Simulation summary

When Al<sub>3</sub>Cu<sub>2</sub>Ti (Pm) is calculated with PET-MAD-S 1.6 (machine-learned potential), the average volume per atom is 14 Å^3/atom.
When Ga<sub>5</sub>NiLa (P4/mmm) is calculated with r2SCAN, the average volume per atom is 19 Å^3/atom.
We ran r2SCAN on AlMn<sub>2</sub>LaMg (F222) (remark: doubtful: it relaxed to a cell whose proportions differ from the given one's by over 8%) and found that its average volume per atom is 22 Å^3/atom.
We ran r2SCAN on Cs<sub>3</sub>PS<sub>3</sub> (R3m) and found that its average volume per atom is 34 Å^3/atom.
When Ba4Sb2O (I4mm) is calculated with LDA, the average volume per atom is 34 Å^3/atom. In the lab, Ba4Sb2O (I4/mmm) shows a volume of 33.55 Å³/atom (diffraction).
When Al<sub>2</sub>InScN<sub>4</sub> (P2/m) (at 2 gigapascals) is calculated with MS2, the average volume per atom is 10 Å^3/atom.
We ran r2SCAN+SOC on NbPd (Pmma) and found that its average volume per atom is 16 Å^3/atom.
When Nb<sub>4</sub>Ta<sub>3</sub> (I4/mmm) ((001)-plane biaxial strain: -1.6%) is calculated with r2SCAN, the average volume per atom is 18 Å^3/atom.
When AgAu<sub>3</sub> (Pmm2) (at 3 gigapascals) is calculated with r2SCAN+SOC, the average volume per atom is 17 Å^3/atom.
When cuprite (cuprous oxide) is calculated with rigid-ion Morse (force field), the average volume per atom is 13 Å^3/atom. Experimentally, it has a volume of 12.97 Å³/atom (diffraction).
When GaFe (Cmcm) is calculated with HSE12 (remark: not the ground state), the average volume per atom is 14 Å^3/atom. In experiments on GaFe (R-3m), the volume is 13.33 Å³/atom (diffraction).
When magnesium sulfide (P3m1) is calculated with PET-MAD-S 1.6 (machine-learned potential), the average volume per atom is 23 Å^3/atom. In experiments on MgS (Fm-3m), the volume is 17.61 Å³/atom (diffraction).
We ran PBEsol on AlGa<sub>4</sub>BP<sub>6</sub> (P3m1) and found that its average volume per atom is 19 Å^3/atom.
When Ga2Se2S3 (C2/m) is calculated with LDA, the average volume per atom is 21 Å^3/atom.
We ran r2SCAN on LaGeS (P4/nmm) and found that its average volume per atom is 24 Å^3/atom.
When ZnHg<sub>2</sub>Cd<sub>2</sub>Se<sub>5</sub> (R3m) is calculated with LDA, the average volume per atom is 27 Å^3/atom.
When RhNb<sub>2</sub>Ta<sub>3</sub> (P4/mmm) is calculated with SevenNet-l3i5 (machine-learned potential), the average volume per atom is 18 Å^3/atom.
When double perovskite WCdBa<sub>2</sub>O<sub>6</sub> (Fm-3m) is calculated with optB88-vdW, the average volume per atom is 15 Å^3/atom.
We ran r2SCAN+D3(BJ) on InGaS2 (R3m) (-1% uniaxial strain along [0001]) and found that its average volume per atom is 24 Å^3/atom.
When BeS (P42/mnm) is calculated with r2SCAN, the average volume per atom is 15 Å^3/atom.
We ran r2SCAN on InGe2Te3 (P-3m1) and found that its average volume per atom is 28 Å^3/atom.
We ran r2SCAN on GaBP<sub>2</sub> (R3m) ((10-10)-plane biaxial strain: +1.5%) and found that its average volume per atom is 16 Å^3/atom.
We ran PET-OMAD-S (machine-learned potential) on NbTa<sub>3</sub>AsN<sub>3</sub> (Cm) and found that its average volume per atom is 12 Å^3/atom.
When CuAgPS<sub>4</sub> (I-4) ((001)-plane biaxial strain: -4.5%) is calculated with HSE06, the average volume per atom is 22 Å^3/atom.